1. tetragonal MgAlSi in P4/nmm: r²SCAN (remark: without LO-TO splitting) top zone-centre optical mode 360 cm⁻¹
2. BaInCoO4 in P212121: r²SCAN largest local magnetic moment (spin contribution) 2.930 μB
3. hexagonal LaCu₂ in P6/mmm, at 1 GPa: GGA-PBE cell parameter a 4.334 angstrom, c lattice constant 3.811 angstrom, volumetric mass density 7.125 g/cc, nearest-neighbor distance averaged over all atoms 2.717 angstrom, min. La–1NN distance 3.145 angstrom, longest center-to-vertex distance in the La coordination polyhedron 3.145 angstrom [experiment: LaCu2 (P6/mmm) at ambient pressure: a = 4.345, c = 3.819 Å (diffraction)]
4. CuAu-ordered InGaSb₂: CHGNet 0.3.0 (machine-learned potential) lowest optical-branch frequency at the BZ center (negative for an imaginary mode) 38.26 cm⁻¹
5. W4Ta3 in C2/m: MACE-MPA-0 (machine-learned potential) cell volume per atom 16.9 Å³/atom
6. TaVS5 in Pm: DFT-LDA cell volume per atom 19.4 Å³/atom
7. monoclinic W₃MoGeSi₇ in Cm, +2.4% biaxial strain in the (001) plane: r²SCAN electronic density of states near the Fermi level (within about 0.4 eV) 0.134 states/eV per atom, avg. in-plane stress (+ = tension) 11.65 GPa
8. trigonal Se in P3₂21: GGA-PBE theoretical energy band gap 0.45 eV [experiment: band gap = 1.81 eV]
9. tetragonal ZrTiO₄ in I4̄m2: GGA-PBEsol cell parameter a 3.887 angstrom, c lattice constant 10.15 angstrom, volumetric mass density 4.400 g/cc, nearest-neighbor distance averaged over all atoms 1.980 angstrom [experiment: ZrTiO4 (orthorhombic, Pbcn): density = 5.15 g/cm³ (theoretical density from unit cell)]
10. BaSeO4 in F-43m: revTPSS theoretical lowest direct band-gap energy E_dir 3.846 eV
11. θ-Al2O3 in C2/m: GGA-PBEsol cell volume per atom 9.4 Å³/atom [experiment: volume = 9.37 Å³/atom (diffraction)]
12. B2 CoAl in Pm-3m: rev-vdW-DF2 cell volume per atom 11.4 Å³/atom
13. K2Zn6O7 in P42/mnm, -0.8% biaxial strain in the (001) plane: GGA-PBEsol cell volume per atom 12.9 Å³/atom [experiment: unstrained K2Zn6O7 (P42nm): volume = 13.20 Å³/atom (diffraction)]
14. tetragonal Ga₄NP₃ in P4̄m2, +2.25% shear strain between [100] and [001]: GFN1-xTB (tight binding) lowest optical-branch frequency at the BZ center (negative for an imaginary mode) 76.85 cm⁻¹
15. InGaS₂, two-dimensional crystal: HSE06@PBE (remark: doubtful) valence band maximum below the vacuum level 6.71 eV
16. monoclinic Si₃Ge₅ in Cm, +0.5% biaxial strain in the (001) plane: Tersoff (force field) cell volume per atom 21.8 Å³/atom